Simulation summary

We ran PBEsol on a sheet of HfZrVSe6 and found that its a is 4.127 angstrom, its mean nearest-neighbour distance is 2.671 angstrom, its thickness d from the bottommost to the topmost atom is 10.80 angstrom, its d$_{min}$(Se–first shell) is 2.569 angstrom and its distance from Se to its farthest first-shell neighbor is 2.971 angstrom.
We ran PBE0@PBE on SnO$_2$ (stannic oxide) in R32 and found that its calculated direct band gap is 4.465 eV. Experimentally, SnO2 (P42/mnm) has a band gap of 3.5 eV (approximate).
When Pb2ZrTiO6 in Pmm2 (-1% biaxial strain in the (001) plane) is calculated with PBE, the calculated band gap is 2.36 eV.
We ran revPBE on NiPtMnRu in Pmmm and found that its total magnetic moment per atom is 0.70 μ_B/atom.
When Ni$_5$PtCoMn in Pmmm (-1.5% biaxial strain in the (001) plane) is calculated with PBE, the distance from Ni to its farthest first-shell neighbor is 2.640 angstrom and the relative change in the (001) interplanar spacing is 1.158 %.
When ordered Ge$_{0.25}$Si$_{0.75}$O$_2$ in C2 (+4.5% biaxial strain in the (001) plane) is calculated with HSE06@PBE, the calculated direct band gap is 6.253 eV.
We ran GW (G₀W₀@PBE) on wurtzite GaAs in P63mc and found that its calculated band gap is 0.95 eV. In experiments on GaAs (phase not stated), the band gap is 1.4 eV (direct, absorption edge).
We ran r2SCAN on Sn$_6$Mn$_6$Sc in P6/mmm (no spin) (remark: doubtful) and found that its DOS near E$_F$ (about ±0.4 eV) is 1.516 states/eV per atom.
We ran PET-OMAD-S (machine-learned potential) on defect chalcopyrite CdGa2Te4 in I-4 and found that its G$_{Hill}$ is 17.71 GPa, its aggregate Young's modulus Y (VRH) is 44.20 GPa, its elastic stiffness coefficient c$_{11}$ is 42.25 GPa, its elastic stiffness coefficient c$_{12}$ is 18.06 GPa, its elastic stiffness coefficient c$_{13}$ is 24.01 GPa and its elastic stiffness coefficient c$_{33}$ is 48.52 GPa.
We ran PBEsol on Ca$_2$K$_3$SbO$_6$ in Fddd (+1.12% shear strain between [001] and [010]) (remark: doubtful: the k-points may have missed a band edge, or a crossing of bands) and found that its calculated band gap is 2.84 eV.
When Hf$_2$CS$_2$ in I4/mmm is calculated with LDA, the DOS near E$_F$ (about ±0.2 eV) is 0.137 states/eV per atom.
We ran LAK on Ni$_2$Pt in P-3m1 and found that its DOS near E$_F$ (about ±0.2 eV) is 1.047 states/eV per atom, its Fermi velocity averaged over the Fermi surface is 3.538 10⁵ m/s, its spin polarization ratio near the Fermi energy is -71.97 % and its largest local spin magnetic moment μ$_{spin}$ is 0.916 μB.
When ZrAl$_2$ZnN$_4$ in Pm (at 6 GPa) is calculated with HSE06@PBE, the calculated band gap is 3.88 eV.
When ordered InTe0.25Se0.25S0.5 in #6 ((001) in-plane biaxial strain of -0.75%) is calculated with LDA, the calculated direct band gap is 1.075 eV.
We ran r2SCAN on ordered Ge$_{0.75}$Si$_{1.25}$C in Pm and found that its d$_{min}$(Si–first shell) is 1.840 angstrom and its distance from Si to its farthest first-shell neighbor is 2.475 angstrom.
When Sn3SSeTe in P3m1 (on the lattice of Pb3SSeTe) is calculated with r2SCAN, the calculated band gap is 0.44 eV.
We ran LDA on CsCl-type OsTi and found that its DOS near E$_F$ (about ±0.2 eV) is 0.201 states/eV per atom and its Fermi velocity averaged over the Fermi surface is 7.612 10⁵ m/s.
We ran PET-OMAD-S+D3(BJ) (machine-learned potential) on ordered W$_{0.5}$Mo$_{0.5}$Se$_2$ in P-6m2 (-1.2% biaxial strain in the (0001) plane) and found that its lowest zone-centre optic mode frequency (negative when imaginary) is 31.03 cm^-1.
We ran PBE+U on V$_2$PbLiF$_9$ in C2/c and found that its largest local spin magnetic moment μ$_{spin}$ is 1.900 μB.
When Cd$_2$AsCl in R-3m is calculated with PBE+D3(BJ) (remark: doubtful: it includes the strain energy of another functional's geometry), the ΔH$_f$ is -0.36 eV/atom.
We ran PBEsol on NiAs-type MoN in P63/mmc and found that its V/N is 9.8 Å^3/atom. Experiment gives MoN (P63mc) a volume of 10.01 Å³/atom (diffraction).
We ran PBEsol on CuMg$_4$Se$_5$ in I4/mmm (+1.5% biaxial strain in the (001) plane) and found that its a is 3.860 angstrom, its length of lattice vector c is 26.63 angstrom, its mass per unit volume is 4.651 g/cc, its mean nearest-neighbour distance is 2.629 angstrom, its d$_{min}$(Cu–first shell) is 2.535 angstrom and its distance from Cu to its farthest first-shell neighbor is 2.729 angstrom.
We ran optB88-vdW on Ge$_2$BiSbTe$_5$ in R3m and found that its bulk elastic modulus is 29 GPa.
We ran MACE-MPA-0 (machine-learned potential) on TaTiN2 in P-6 and found that its lowest zone-centre optic mode frequency (negative when imaginary) is 98.65 cm^-1.